CaAg2PbSSe3 in P1, at 0.5 GPa by HSE06 => computed bandgap 0.0 eV
CaCrCoC2 in I-4m2, moments aligned in the same direction by rVV10 => cell volume per atom 12 Å3/atom
CsGeSbCl6 in P312 by GW (G0W0@r2SCAN) => computed min. direct gap 5.001 eV
RbSc5Te4Se4 in Cm, +3.6% (001) biaxial strain by r2SCAN => strain energy 16.59 meV/atom, avg. in-plane stress (+ = tension) 2.488 GPa
phosphorus pentabromide in P4/nmm by HSE06+D3(BJ) => computed bandgap 0.8 eV
MnGa2SbO8 in Cmmm, at 5 GPa by HSEsol => largest atomic spin magnetic moment 2.601 Bohr magnetons
mercury(I) fluoride in I4/mmm, P = 1 GPa by HSE06+D3 (remark: doubtful: two programs disagree under rev-vdW-DF2) => unit-cell parameter c 10.98 Å, mean nearest-neighbor separation 2.153 Å, minimum distance from F to its nearest neighbors 2.153 Å, maximum distance from F to its first-shell neighbors 2.153 Å; vs measured: HgF (I4/mmm) at ambient pressure: a = 3.673, c = 10.884 Å
Hf2NbSe3Te3 in P3m1, -2% (0001) biaxial strain by r2SCAN+rVV10 => out-of-plane strain ε_⊥ for the (0001) orientation 0.953 %
BaAg2CuF8 in I-4, at 15 GPa by PBEsol => total magnetic moment per atom 0.1 μ_B/atom
rock-salt TaC in Fm-3m, -3.6% biaxial strain in the (111) plane by rev-vdW-DF2 => cell volume per atom 10 Å3/atom; vs measured: unstrained TaC (Fm-3m): volume = 11.04 Å³/atom (diffraction)
CoNiCl6 in P-31m, +3% uniaxial strain along [0001] by LDA => total magnetic moment per atom 0.1 μ_B/atom
MnIrCoPb in F-43m, in the unit cell of MnIrCoGe by HSE06 => computed bandgap 0.0 eV
Mn2PtPdNi4 in Pmm2 by MACE-MPA-0 (machine-learned potential) => arithmetic mean of the Voigt and Reuss shear moduli 87.50 GPa, E_VRH 226.5 GPa, isotropic Poisson ratio (VRH) 0.294, polycrystalline longitudinal elastic wave velocity v_l 5.354 km/s, shear sound speed (polycrystalline) 2.890 km/s, θ_D from elastic constants 410.6 K
LuCo3CuC in P6/mmm by PBEsol => computed bandgap 0.0 eV
InAl4P4As in I-4 by r2SCAN => cell volume per atom 22 Å3/atom
LiCoC2O6 in R-3 by PBEsol => θ_D from elastic constants 652.5 K